Computed values

GFN1-xTB (tight binding) run on rock-salt VN (space group Fm-3m) finished: longitudinal wave speed cL in a polycrystal = 5.844 km s⁻¹, isotropic aggregate VS = 2.616 km s⁻¹, Debye temperature ΘD from the average sound velocity = 434.5 K; vs lab value: Debye temperature 420 K (B1, calorimetric, computed per mole of metal atoms, not per mole of all atoms, low-temperature specific heat)
GFN1-xTB (tight binding) run on B2NP (space group P3m1), under biaxial strain of +1% in the (11-20) plane finished: volume = 9 Å³/atom
HSE run on perovskite cesium cadmium fluoride, under biaxial strain of -0.8% in the (001) plane finished: theoretical electronic band gap = 5.4 eV
SevenNet-l3i5+D3(BJ) (machine-learned potential) run on Si11GeN16 (space group P1) finished: G_VRH = 124.0 GPa, Young's modulus (Voigt–Reuss–Hill average) = 312.9 GPa, ν (Hill average) = 0.261, longitudinal wave speed cL in a polycrystal = 10.66 km s⁻¹, isotropic aggregate VS = 6.056 km s⁻¹, Debye temperature ΘD from the average sound velocity = 911.9 K
GGA-PBEsol run on cubic perovskite PbSnO3 (space group Pm-3m), at 4 GPa finished: theoretical Eg^dir = 2.702 eV; vs lab value: PbSnO3 (Fd-3m) at ambient pressure: band gap 2.8 eV (powder, UV-vis diffuse reflectance)
r²SCAN run on L10 TiGa (remark: without LO-TO splitting) finished: highest phonon wavenumber at q = 0 (without LO–TO splitting) = 273 cm^-1
GGA-PBEsol run on KZn2Al2 (space group I4/mmm) finished: volume = 21 Å³/atom
GGA-PBEsol run on PtNiGeSi (space group Pm) finished: D(E) averaged from about 0.2 eV below to about 0.2 eV above EF = 0.270 states/eV per atom
revTPSS run on HfVO4 (space group I-4m2), relaxed from I-4m2 (remark: doubtful: it includes the strain energy of another functional's geometry) finished: ΔEf = -2.8 eV per atom
rigid-ion Morse (force field) run on Li2Al2SiGe3O12 (space group P1), +1.6% [100] uniaxial strain, lateral dimensions fixed finished: E_strain = 1.876 meV/atom, σ (uniaxial, tension positive) = 3.476 GPa
CHGNet 0.3.0 (machine-learned potential) run on Sc2RuFeO6 (space group R3) finished: volume = 11 Å³/atom
GFN1-xTB (tight binding) run on SnGeSi (space group Pmm2), uniaxially strained by +1.5% along [001] finished: E_strain = 0.983 meV/atom, σ (uniaxial, tension positive) = 0.696 GPa
PET-OMAD-S (machine-learned potential) run on fluorite-type scandium dihydride (space group Fm-3m), under biaxial strain of +2% in the (001) plane finished: lowest optical phonon frequency at Γ (imaginary shown as negative) = 1011 cm^-1
GFN1-xTB (tight binding) run on Al4PAs2Sb (space group Aem2) finished: compression modulus = 70 GPa
r²SCAN+D3(BJ) run on Sn2HfS6 (space group P-3m1), -3% biaxial strain in the (0001) plane, other dimensions held finished: electron effective mass = 0.51 m0
GGA-PBE run on SnSi4Ge5 (space group Cm) finished: a-axis lattice constant = 13.41 Å, cell parameter along the b axis = 4.048 Å, unit-cell parameter c = 9.911 Å, density = 4.212 g cm⁻³, average distance from each atom to its closest neighbor = 2.447 Å, β angle of the conventional unit cell = 119.4 deg